r2SCAN predicts that Ni2Ge [P4/nmm] has a density of 8.692 g/cm^3, a mean distance to the closest neighbouring atom of 2.318 angstrom, an a of 3.490 angstrom, a lattice parameter c of 5.962 angstrom and a closest interatomic contact involving nickel of 2.298 angstrom. r2SCAN gives Sr2AuAsO6 [C2/m] a directional harmonic mean hole mass ⟨1/m_h*⟩⁻¹ of 2.912 m0, a polycrystalline shear modulus in the Voigt-Reuss-Hill approximation of 42.94 GPa, a Young's modulus (Voigt–Reuss–Hill average) of 115.8 GPa, a Hill-averaged Poisson ratio of 0.348 and a longitudinal sound velocity v_l (polycrystalline) of 5.207 km s⁻¹. TPSSh gives Al6InP7 [R3m, no. 160] a calculated smallest valence-to-conduction band gap at the same k-point of 2.832 eV. When Ni3Ge (Pm-3m) is measured, the C44 is 103 GPa (single crystal). r2SCAN predicts that L12 Ni3Ge [Pm-3m, no. 221] has an elastic stiffness c44 of 120.7 GPa, a Hill-averaged Poisson ratio of 0.302, a longitudinal sound velocity v_l (polycrystalline) of 6.081 km s⁻¹, a polycrystalline transverse sound velocity of 3.240 km s⁻¹ and an elastic Debye temperature θ_D of 484.3 K.